S1 Se1 Sn1, two-dimensional (2D) nanosheet, +0.75% in-plane uniaxial strain perpendicular to the shortest lattice vector by PET-OMat-S (machine-learned potential) => energy relative to the unstrained cell 0.405 meV/atom, uniaxial stress, positive in tension 0.417 N/m
Al2 La1 O6 Y1 (P4/mmm) by r²SCAN => volume 10.4 Å³ per atom
WSe2, sheet by GGA-PBE => mean in-plane Young's modulus of the sheet 115.0 N/m
Mo3 Re1 S7 Te1 (Cm), +0.75% biaxial strain parallel to (100) by PBE+D3(BJ) => volume 18.1 Å³ per atom
YSc2In2N5 (R-3m) by GGA-PBEsol => lattice constant a 3.293 Å, lattice constant c 39.29 Å, density 6.460 g/cm³, mean distance to the nearest neighbour 2.296 Å, shortest distance from N to its first shell of neighbours 2.254 Å, longest distance from N to its first shell of neighbours 2.345 Å
As1 B2 Ga2 N3 (Pmm2), external pressure of 2 GPa by LDA => volume 12.9 Å³ per atom
Fe (Fm-3m) by MACE-MPA-0 (machine-learned potential) => bulk modulus 64 GPa [expt.: Fe (Im-3m): bulk modulus 168 GPa]
In3 Li1 (Pm3̄m) by PW91 => bulk modulus 31 GPa
Ga₂O₃ (gallium sesquioxide) (R3̄), +2.4% [0001] uniaxial strain, lateral dimensions fixed by GFN1-xTB (tight binding) => energy relative to the unstrained cell 3.201 meV/atom, uniaxial stress, positive in tension 3.893 GPa
Se2 Te2 V1 Y1 (P6̄m2) by r²SCAN => density of states within about 0.4 eV of the Fermi level 0.558 states/eV per atom, largest spin moment on one atom 1.941 μB
Cu7 In1 O4 (P2/m), +3% biaxial strain parallel to (100) by PBE+U => hole mass (harmonic mean over directions) 0.859 m_e
ZnSiO₃ (zinc metasilicate) (R32), uniaxially strained by +3.6% along [0001] by GW (G₀W₀@PBE) => calculated smallest direct gap 5.212 eV